| crystal | space group | case | experimental value | functional | remark | result |
|---|---|---|---|---|---|---|
| NbBSe | R-3m | neutral Se vacancy, 24-atom cell | - | SCAN+rVV10 | - | D(E) averaged from about 0.4 eV below to about 0.4 eV above EF 0.240 states/eV per atom |
| trigonal LaScPd₂Ga₂ | P3̄m1, No. 164 | - | - | BLYP | - | calculated E_gap 0.00 eV |
| tetragonal AgIn₈(100) surface | I4/mmm, No. 139 | d_slab = 19.6 Å | - | LDA | doubtful: it includes the strain energy of another functional's geometry | surface energy 0.51 J/m2 |
| HfAuN | - | (010) film, about 10 Å thick (on the ordered crystal's own axes) | - | HSE06 | - | D(E) averaged from about 0.2 eV below to about 0.2 eV above EF 0.265 states/eV per atom |
| orthorhombic Zr₃ZnP | Cmcm, No. 63 | - | - | GAM | doubtful: it relaxed to a cell whose proportions differ from the given one's by over 8% | volume per atom 20.0 Å3/atom |
| cubic ScPtPdIn | F4̄3m, No. 216 | - | - | MACE-MPA-0 (machine-learned potential) | - | lowest zone-center optical phonon frequency (negative if imaginary) 76.71 1/cm |
| tetragonal nickel tantalate | P4₂/mnm, No. 136 | - | ordered moment = 1.93 μB (for Ni, at 2 K, by neutron diffraction, on a powder) | DD-RSH-CAM | - | calculated widest DOS gap near the Fermi level EF 4.919 eV; calculated highest occupied to lowest unoccupied eigenvalue gap 4.919 eV; maximum atom-resolved spin moment 1.828 Bohr magnetons |
| Hg2Zn2Se3Te | P-4m2 | neutral H interstitial, 32-atom cell, from the pure elements | - | r2SCAN+D3(BJ)-ATM | doubtful: it includes the strain energy of another functional's geometry | formation enthalpy 1.44 eV |
| trigonal CsPbInCl₆ | P312, No. 149 | - | - | PBEsol | - | C13 9.45 GPa; C33 11.84 GPa; C44 5.54 GPa; VRH Poisson's ratio 0.365 |
| Hg2CuTi-type Mn₂CoGe | - | Pb(Ge) center, 1 in every 8 substituted | - | PBEsol | doubtful | M_tot per cell 24.01 Bohr magnetons; maximum atom-resolved spin moment 2.754 Bohr magnetons |
| monoclinic Sc₆SiS₅(010) surface | C2/m, No. 12 | d_slab = 11.0 Å | - | EV93 | - | workfunction 2.54 eV |
| tetragonal MnFe₃Ni | I4mm, No. 107 | - | - | MEAM (force field) | - | C44 103.5 GPa; VRH Poisson's ratio 0.333; longitudinal sound speed in the polycrystalline material 5.506 km s⁻¹; isotropic aggregate VS 2.758 km s⁻¹; θD from the mean sound velocity 404.7 K |
| cubic Mg₃Cd₅Si₄ | P4̄3m, No. 215 | - | - | SCAN | - | R(589 nm) 53.55 %; extinction coefficient at 589 nm 2.410; extinction coefficient at 193 nm 2.074 |
| beta-MoGe2 | I4/mmm | Hf substituting for Mo, 1 in 16 | - | r2SCAN+SOC | - | D(E) averaged from about 0.4 eV below to about 0.4 eV above EF 0.262 states/eV per atom |
| triclinic cadmium pyroborate | P1̄, No. 2 | Hg(B) center (site 1 of 2), 1 in every 8 substituted | - | PBEsol | - | substitution energy 7.43 eV |
| hexagonal barium titanium oxide | P6₃/mmc, No. 194 | - | BaTiO3 (P4mm): band gap = 3.25 eV | BEEF-vdW | - | calculated widest DOS gap near the Fermi level EF 1.820 eV; calculated highest occupied to lowest unoccupied eigenvalue gap 1.820 eV |
| tetragonal W₄Ir₅Zn | P4/mmm, No. 123 | - | - | MACE-MPA-0 (machine-learned potential) | - | volume per atom 14.9 Å3/atom |
| hexagonal Ta₂IrAl₃ | P6₃/mmc, No. 194 | V(Ir)⁰ center, 36-atom supercell, referenced to the pure elements | - | vdW-DF3-opt2 | doubtful: it includes the strain energy of another functional's geometry | formation enthalpy 3.18 eV |
| tetragonal YCo₂P₂ | P4/nmm, No. 129 | - | - | PBEsol | - | C13 139.9 GPa; C33 298.9 GPa; C44 110.7 GPa; maximum atom-resolved spin moment 0.335 Bohr magnetons; VRH Poisson's ratio 0.292; longitudinal sound speed in the polycrystalline material 6.625 km s⁻¹ |
| rhombohedral Ga₄PAsSb₂ | R3m, No. 160 | As(Ga)⁰ center (next to 3 P and 1 Sb), cell size N_atoms = 32 | - | r2SCAN | - | average outward relaxation of the first-neighbor shell around the defect 0.092 angstrom; maximum change in position of a host atom 0.143 angstrom |
| orthorhombic Y₂Sb(001) surface | Pnma, No. 62 | d_slab = 14.4 Å | - | r2SCAN | - | average distance from each atom to its closest neighbor 3.106 angstrom; separation of the film's two opposite outermost atomic planes 12.11 angstrom; minimum distance between any two atoms 3.020 angstrom |
| tetragonal TaNiAl₂(110) surface | P4/mmm, No. 123 | d_slab = 4.0 Å | - | vdW-DF-C09 | doubtful: it includes the strain energy of another functional's geometry | surface energy 2.29 J/m2 |
| monoclinic Pd₅Ag₂CuAuSn₃ | Cm, No. 8 | - | - | BEEF-vdW | - | calculated E_gap 0.00 eV |
| CaZnO2 | P3121 | - | - | r2SCAN | - | volume per atom 13.7 Å3/atom |